Calculated properties

wurtzite CdTe (P6₃mc, No. 186) was studied in r²SCAN, where its atomic volume equals 35.4 Å³/atom. In the lab, CdTe (F-43m) shows a volume of 34.01 Å³/atom (diffraction).
Within PBEsol, Au1 In4 (C2/m, No. 12) is found to have a ρ of 9.049 g/cm^3, a mean nearest-neighbour (NN) spacing of 2.931 Å, an a-axis length of 6.141 Å, a lattice parameter b of 3.594 Å, a unit-cell parameter c of 11.08 Å and a ∠(a, c) of the conventional cell of 100.1 °.
Cd2 Hg1 Mg1 Te4 (Cm, No. 8) (-2.4% [001] uniaxial strain) was studied in MACE-MPA-0 (machine-learned potential), where its atomic volume equals 36.1 Å³/atom.
Cd1 O3 Zn2 (Imm2, No. 44) (+0.75% (100) biaxial strain) was studied in PBE+D4, where its atomic volume equals 13.6 Å³/atom.
Mg6 Mn1 O8 Zn1 (P4/mmm, No. 123) was studied in PBE+U, where its ΔHf equals -2.74 eV/atom.
Sc2Ge2S5 (P-3m1) was studied in LDA, where its electron band mass equals 0.36 m_0.
Within PET-OMat-S (machine-learned potential), Fe13 Mn3 (P4/mmm, No. 123) is found to have an atomic volume of 11.3 Å³/atom.
Within PBE, NiAs-type CrTe (P63/mmc) (-1% biaxial strain in the (0001) plane) (remark: not the ground state) is found to have an atomic volume of 22.2 Å³/atom. Experiment gives unstrained CrTe (P63/mmc) a volume of 21.31 Å³/atom (diffraction).